DFT results

| compound | symmetry | system | theory | remark | result | measured |
|---|---|---|---|---|---|---|
| delta-AuSn | P63/mmc | - | WC | - | density of states within about 0.2 eV of the Fermi energy 0.329 states/eV per atom; ⟨vF⟩ 11.42 10⁵ m/s | - |
| Cs₂PdF₆ | P3̄m1 | - | r2SCAN | - | volume per atom 18.5 A^3/atom | Cs2PdF6 (Fm-3m): volume = 20.25 Å³/atom (diffraction) |
| elemental sodium | Im3̄m | (111) biaxial strain, ε = -2.25% | HSE06 | doubtful: the k-mesh, or the interpolation on it, may be too coarse | volume per atom 36.2 A^3/atom | unstrained Na (Im-3m): volume = 37.71 Å³/atom (5 K, diffraction) |
| NaSbSe₃ | C2/m | same cell size and shape as NaPSe₃ | AM05 | - | theoretical smallest direct gap 0.777 eV | - |
| hcp cadmium metal | P6₃/mmc | under 1.5 GPa | SOGGA | without LO-TO splitting | top zone-centre optical mode 113 cm-1 | - |
| HfIr₄Al₃ | P4/mmm | - | LDA | - | density of states within about 0.2 eV of the Fermi energy 0.233 states/eV per atom | - |
| In₇As₅Sb₂ | I4̄m2 | - | PBEsol | - | shear modulus (VRH average) 23.74 GPa; VRH Young's modulus 61.68 GPa; C11 88.04 GPa; C12 25.85 GPa; C13 40.68 GPa; C33 70.24 GPa | - |
| KRbAuBr3F | Pm | - | HSE06 | - | softest optical mode frequency at q = 0 (negative if unstable) 42.54 cm-1 | - |
| CdHgSeTe | I212121 | - | PET-MAD-S 1.6+D3(BJ) (machine-learned potential) | without LO-TO splitting | top zone-centre optical mode 176 cm-1 | - |
| tau-manganese aluminum | P4/mmm | (110) in-plane biaxial strain of -2.4%, no out-of-plane cell relaxation | PBEsol | without LO-TO splitting | top zone-centre optical mode 377 cm-1 | - |
| MgY₂Ag | Fm3̄m | - | r2SCAN | - | density of states within about 0.2 eV of the Fermi energy 0.911 states/eV per atom; ⟨vF⟩ 3.646 10⁵ m/s; shear modulus (VRH average) 22.80 GPa; VRH Young's modulus 60.11 GPa; C11 72.78 GPa; C12 46.22 GPa | - |
| ZrSnS₂Se₂ | P3̄m1 | - | BEEF-vdW | - | volume per atom 26.7 A^3/atom | - |
| NiCuAl2 | P-6m2 | - | EAM (force field) | doubtful: it relaxed to a cell whose proportions differ from the given one's by over 8%; without LO-TO splitting | top zone-centre optical mode 295 cm-1 | - |
| Zr2AgCd | P4/mmm | - | PBEsol | - | volume per atom 19.8 A^3/atom | - |
| RbAlBrCl₅ | P1 | - | PBEsol | - | bulk elastic modulus 5 GPa | - |
| ZrNi2Si2 | I4/mmm | +2.4% biaxial strain in the (001) plane, other dimensions held | HSE06 | - | theoretical energy band gap 0.00 eV | - |
| In₂GaAlP₄ | Cm | (100) biaxial strain, ε = -1.2% | r2SCAN | - | theoretical energy band gap 1.55 eV | unstrained Al0.25Ga0.25In0.5P (alloy, F-43m): band gap = 2.25 eV (disordered alloy, at direct-indirect crossover composition) |
| BaMg₂Au₂ | I4/mmm | - | HSE03+SOC | - | theoretical energy band gap 0.00 eV | - |
| WV₂S₂Se₄ | Cm | same cell size and shape as WMo₂S₂Se₄ | LDA | - | density of states within about 0.2 eV of the Fermi energy 0.634 states/eV per atom; maximum atom-resolved spin moment 0.000 μB | - |
| MgYCu2 | Fm-3m | - | TM | - | density of states within about 0.2 eV of the Fermi energy 0.792 states/eV per atom; ⟨vF⟩ 4.455 10⁵ m/s | - |
| Ca₄Cd₂SbAsBi₂ | Cm | - | r2SCAN | - | formation energy -0.92 eV per atom | - |
| YZnGa5 | P4/mmm | - | HISS | - | volume per atom 18.9 A^3/atom | - |
| ZrSiC₂ | P6₃mc | - | PET-OMAD-S+D3(BJ) (machine-learned potential) | - | shear modulus (VRH average) 55.51 GPa; VRH Young's modulus 150.0 GPa; C11 282.3 GPa; C12 91.52 GPa; C13 124.1 GPa; C33 264.3 GPa | - |
| V₅Co | P4/mmm | - | PBEsol | without LO-TO splitting | top zone-centre optical mode 311 cm-1 | - |